| crystal | space group | case | theory | remark | volume [Å3/atom] | expt. |
|---|---|---|---|---|---|---|
| indium gallium oxide InGaO3 | R32 | - | DFT-LDA | - | 11.0 | InGaO3 (P63/mmc): volume 11.42 Å³/atom (diffraction) |
| Cr-Fe compound CrFe2 | Fmmm | biaxially strained by -0.5% in the (001) plane | DFT (PBEsol) | - | 10.8 | - |
| W-Ni compound WNi | P4/mmm | biaxially strained by -1.6% in the (001) plane | DFT (PBEsol) | - | 12.8 | - |
| barium tungsten oxide BaWO4 | Cmcm | - | DFT (PBEsol) | - | 14.0 | - |
| Co5PdGe2Si | Amm2 | under an applied pressure of 3 GPa | DFT (PBEsol) | - | 11.7 | - |
| CdMnTe2 | Cmmm | - | CHGNet 0.3.0 (machine-learned potential) | - | 27.1 | - |
| wurtzite GaSb | P63mc | - | MS2 | - | 28.5 | - |
| bismuth aluminum oxide BiAlO3 | R-3 | under an applied pressure of 4.5 GPa | DFT (PBEsol) | - | 12.6 | - |
| Pt2NiAg2Cu7 | Pmmm | -2.4% biaxial strain in the (001) plane | DFT (PBEsol) | - | 12.6 | - |
| MgPb2S2Se | Immm | biaxially strained by -1.2% in the (001) plane | DFT-LDA | - | 22.7 | - |
| GeSiO4 | I-4 | - | MACE-MPA-0 (machine-learned potential) | - | 16.3 | - |
| PtSe | P63/mmc | - | PET-MAD-S 1.6 (machine-learned potential) | - | 18.8 | - |
| Hg2PF | R3m | at 3 GPa | DFT (PBEsol) | - | 18.1 | - |
| GaP | R-3m | -0.5% biaxial strain in the (11-20) plane | GFN1-xTB (tight binding) | - | 23.4 | unstrained GaP (F-43m): volume 20.24 Å³/atom (diffraction) |
| copper indium selenide CuInSe2 | P3m1 | - | PET-MAD-S 1.6 (machine-learned potential) | - | 24.5 | CuInSe2 (I-42d): volume 24.30 Å³/atom (293 K, diffraction) |
| Fe-Co-Ni compound Fe2CoNi2 | I4mm | -3.6% uniaxial deformation along [001] | DFT (PBEsol) | - | 10.6 | - |
| indium gallium aluminum phosphide In2Ga2AlP5 | R3m | - | GFN1-xTB (tight binding) | - | 23.5 | - |
| PdPtGeSi | Pm | - | DFT (PBE) | - | 16.0 | - |
| barium hafnium titanium oxide Ba3HfTi2O9 | Amm2 | +2.4% uniaxial deformation along [001] | SevenNet-l3i5+D3(BJ) (machine-learned potential) | - | 14.0 | - |
| Pd-Ni compound PdNi3 | P4/mmm | -3.6% uniaxial deformation along [110] | CHGNet 0.3.0 (machine-learned potential) | - | 12.0 | - |
| Fe-Pt-Ni compound Fe7Pt8Ni | Cmmm | - | SevenNet-0 (machine-learned potential) | - | 14.0 | - |
| B2 HfCo | Pm-3m | - | DFT (PBE) | not the ground state | 15.9 | volume 15.84 Å³/atom (diffraction) |
| hafnium nitride Hf3N4 | I-43d | - | DFT (PBEsol) | - | 15.3 | - |
| molybdenum carbide MoC | P63mc | - | PET-OMat-S (machine-learned potential) | - | 12.0 | - |